Calculated properties

[TPSS] TiMo5 (No. 123): electronic density of states near the Fermi level (within about 0.4 eV) = 0.633 states/eV per atom
[DFT-LDA] hexagonal close-packed lithium metal: electronic density of states near the Fermi level (within about 0.4 eV) = 0.475 states/eV per atom, directionally averaged bare plasma frequency = 6.462 eV, free-carrier plasma energy in the ab plane = 6.379 eV, intraband plasma energy for polarisation parallel to the c axis = 6.623 eV, ρ × λ (directional average) = 9.671 10⁻¹⁶ Ω m², resistivity–mean free path product in the basal plane = 9.804 10⁻¹⁶ Ω m² [lab value: Li (Im-3m): plasma energy = 6.4 eV (Drude fit to optical data)]
[r2SCAN meta-GGA] W4Ta3Mo (No. 6): electronic density of states near the Fermi level (within about 0.4 eV) = 0.749 states/eV per atom, energy of mixing ΔE_mix (reference states: WMo and WTa, both in space group Ama2) = 3.940 meV per atom
[r2SCAN meta-GGA] ThAu2 (No. 191): electronic density of states near the Fermi level (within about 0.4 eV) = 0.607 states/eV per atom
[WC] TiCrB4 (No. 191): electronic density of states near the Fermi level (within about 0.4 eV) = 0.455 states/eV per atom, spin polarisation near the Fermi level = 52.04 %, largest local magnetic moment (spin contribution) = 1.567 μB
[r2SCAN+rVV10] TiMo3N2 (Imm2), In substituting for Mo (site 3 of 3), 16.7% In: electronic density of states near the Fermi level (within about 0.4 eV) = 0.539 states/eV per atom
[DFT-LDA] Sr2HfRuO6 (No. 123): electronic density of states near the Fermi level (within about 0.4 eV) = 0.445 states/eV per atom, largest local magnetic moment (spin contribution) = 0.001 μB
[DFT-LDA] VNiSi (P-62m), Sb substituting for Si (next to 6 Ni and 3 V), 16.7% Sb (remark: not the ground state): electronic density of states near the Fermi level (within about 0.4 eV) = 1.002 states/eV per atom, spin polarisation near the Fermi level = 15.13 %, cell spin magnetic moment = 3.934 μB, largest local magnetic moment (spin contribution) = 0.688 μB
[DFT (PBEsol)] NbSnS2 (No. 194), neutral Sn antisite on the Nb site (SnNb), 32-atom cell: electronic density of states near the Fermi level (within about 0.4 eV) = 0.388 states/eV per atom
[DFT (PBE)] Fe2CoNi2 (No. 107): electronic density of states near the Fermi level (within about 0.4 eV) = 1.027 states/eV per atom, spin polarisation near the Fermi level = -46.23 %, largest local magnetic moment (spin contribution) = 2.483 μB
[DFT (PBE)] TiTa2NbC4 (Cmmm): electronic density of states near the Fermi level (within about 0.4 eV) = 0.325 states/eV per atom
[LDA (VWN)] B2 cobalt aluminide, Zn incorporated on the Al sublattice (ZnAl), 25% Zn: electronic density of states near the Fermi level (within about 0.4 eV) = 0.511 states/eV per atom
[rev-vdW-DF2] CdSnGe2Te2 (No. 160), neutral Te monovacancy (VTe) (next to 3 Sn), 24-atom cell: electronic density of states near the Fermi level (within about 0.4 eV) = 0.485 states/eV per atom
[MS2] ScAu3 (P63/mmc): electronic density of states near the Fermi level (within about 0.4 eV) = 0.486 states/eV per atom
[DFT (PBEsol)] HfTi2NbN4 (No. 2), neutral Hf antisite on the Ti site (HfTi), 32-atom cell (remark: doubtful: the cells may differ in a second way, such as a distortion that only some of them made, so their differences needn't come from the stated change): electronic density of states near the Fermi level (within about 0.4 eV) = 0.363 states/eV per atom
[AM05] SrAg2Ge2 (No. 139), neutral Ag antisite on the Sr site (AgSr), 25-atom cell: electronic density of states near the Fermi level (within about 0.4 eV) = 0.355 states/eV per atom
[DFT (PBEsol)] Zr3O (No. 182), neutral Zr monovacancy (VZr), 24-atom cell: electronic density of states near the Fermi level (within about 0.4 eV) = 0.767 states/eV per atom
[DFT (PBEsol)] YCd4SbS3O (No. 47): electronic density of states near the Fermi level (within about 0.4 eV) = 0.161 states/eV per atom
[r2SCAN+rVV10] TiPtSe2Te2 (No. 6), neutral Ti self-interstitial (Ti_i), 24-atom cell: electronic density of states near the Fermi level (within about 0.4 eV) = 0.323 states/eV per atom
[r2SCAN meta-GGA] ordered Na0.5Li0.5Ga4 (No. 12), neutral Ga monovacancy (VGa) (site 4 of 4), 30-atom cell: electronic density of states near the Fermi level (within about 0.4 eV) = 0.258 states/eV per atom
[TPSS] Ti2CN (No. 166), W incorporated on the Ti sublattice (WTi) (next to 6 N), 6.25% W: electronic density of states near the Fermi level (within about 0.4 eV) = 0.333 states/eV per atom
[DFT (PBE)] Mn2Pd3Ni3 (No. 115): electronic density of states near the Fermi level (within about 0.4 eV) = 0.936 states/eV per atom, spin polarisation near the Fermi level = -16.51 %, largest local magnetic moment (spin contribution) = 3.762 μB
[DFT (PBEsol)] famatinite-type Cu3AsSe4: electronic density of states near the Fermi level (within about 0.4 eV) = 0.392 states/eV per atom
[DFT (PBEsol)] AlZn (No. 187) (remark: doubtful): electronic density of states near the Fermi level (within about 0.4 eV) = 0.320 states/eV per atom